Calculations on VO (vanadium(II) oxide) (P-62m) (at the lattice parameters of TiO) with r2SCAN+SOC (remark: doubtful: the run may have ended in a false, metastable or unconverged electronic or spin state) yield a magnetic moment per atom of 0.6 μB per atom.

With r2SCAN, we obtain for Mn2Nb5 (I4/mmm) (on the lattice of Ta2Nb5) a magnetic moment per atom of 0.8 μB per atom.

Calculations on Fe2CrCSn (P4/mmm) ((001) in-plane biaxial strain of +2%, no out-of-plane cell relaxation) with rVV10 yield a magnetic moment per atom of 0.8 μB per atom.

With r2SCAN, we obtain for Ba2MnP2O8 (C2/m) (+0.8% (001) biaxial strain) a magnetic moment per atom of 0.4 μB per atom.

Calculations on FeCoNi (Amm2) with r2SCAN yield a magnetic moment per atom of 1.7 μB per atom. Measurements on Fe0.3333Co0.3333Ni0.3333 (alloy, Fm-3m) find a saturation moment per atom of 1.7 μB (5 K, SQUID magnetometry).

Calculations on VCu5 (Cmmm) (at the lattice parameters of VIr5) with r2SCAN yield a magnetic moment per atom of 0.5 μB per atom.

Calculations on BaLuFe2O5 (P4/mmm) with PBEsol yield a magnetic moment per atom of 0.8 μB per atom.

With TM, we obtain for PtNi7 (Cmmm) (+2.4% (001) biaxial strain) a magnetic moment per atom of 0.6 μB per atom.

With HLE17, we obtain for BaYb2NiO5 (Immm) (+1.5% [001] uniaxial strain, lateral dimensions fixed) (remark: 4f moments left out) a magnetic moment per atom of 0.2 μB per atom.

With PBEsol, we obtain for VSe (vanadium(II) selenide) (P6_3/mmc) (+2.4% (10-10) biaxial strain) (remark: not the ground state) a magnetic moment per atom of 1.0 μB per atom.

With HSE06, we obtain for NbMn2Te6 (C2/m) (-0.8% (010) biaxial strain) a magnetic moment per atom of 0.7 μB per atom.

With LDA, we obtain for WTiCo8Al2 (P3m1) a magnetic moment per atom of 0.2 μB per atom.

Calculations on C12H14MnN4O14 (P-1) (external pressure of 0.5 GPa) with PBE0-1/3 yield a magnetic moment per atom of 0.1 μB per atom.

With r2SCAN+SOC, we obtain for Ni3Zn (I4/mmm) a magnetic moment per atom of 0.4 μB per atom.

Calculations on WV2S2Se4 (P3m1) (+3% shear deformation between [11-20] and [1-100]) with N12 yield a magnetic moment per atom of 0.1 μB per atom.

Calculations on MnAg3Zn4 (P4/mmm) with TPSS yield a magnetic moment per atom of 0.4 μB per atom.